Calculations on NaHf4Tc3Au2(001) [P4/mmm, No. 123] with r2SCAN yield a work function of 1.76 eV.
Calculations on Ba3Al8 [I4/mmm, No. 139] with PBE yield a magnetic moment of 0.00 μB/atom.
With r²SCAN+rVV10, averaged at 300 K, we obtain for beta-silver aluminate a mean hole mass of 3.19 mₑ.
With r2SCAN, we obtain for zinc hexafluorostannate [Pn-3, No. 201] a volume of 14.2 Å³/atom. Measurements on ZnSnF6 (R-3) find a volume of 13.55 Å³/atom (diffraction).
Calculations on the (100) surface of PdInCl7 [C222] with r²SCAN+rVV10 yield a surface energy of 0.20 J/m2.
With r2SCAN, we obtain for BaCdZnO3 [Pmmn] a formation energy of -1.89 eV/atom.
Calculations on Ba2RhIr3 [R-3m, No. 166] with r2SCAN yield a magnetic moment of 0.07 μB/atom.
Calculations on RuAsTe [P21/c] with r²SCAN+rVV10 yield a density of 8.52 g/cm³, an energy above competing phases of -51 meV/atom and a cohesive energy of 4.58 eV/atom. As measured, RuAsTe (P21/c) has a density of 8.58 g/cm³ (arsenopyrite type, 298 K, X-ray density).
With r2SCAN, we obtain for delafossite LaCuO2 a volume of 18.1 Å³/atom. When it is measured, the volume is 18.10 Å³/atom (diffraction).
With PBE, we obtain for LaTc4Si2(010) [Cmmm, No. 65] (terminated at a different atomic plane) a work function of 2.14 eV.
Calculations on the 4H polytype of SiC containing 10^17.4 Al dopant atoms/cm³ after growth at 1200 °C with anion share 1 with HSE06 defect energies in mass action (remark: an upper limit) yield a log10 of the compensating charge per cm³ of 12.
Calculations on Ba2HfS4 [I4/mmm] with r²SCAN+rVV10 yield a theoretical band gap of 1.14 eV.
With the free ion's multiplets, we obtain for PuNiSi3 [I4mm, No. 107] a free f ion's effective moment at 300 K of 1.4 μB.
With HSE06, we obtain for TlSe-type thallium indium disulfide [I4/mcm, No. 140] a theoretical band gap of 1.40 eV. Measurements on TlInS2 (monoclinic layered, C2/c) find a band gap of 2.23 eV (300 K, optical measurements).
With r2SCAN, we obtain for TbNi2P2 [I4/mmm, No. 139] a density of 8.05 g/cm³, an energy above competing phases of -13 meV/atom and a states at Fermi level of 0.31 per eV per atom.
With r²SCAN+rVV10, we obtain for Pt2TlSb(10-10) [P-6m2, No. 187] a surface energy of 1.05 J/m2.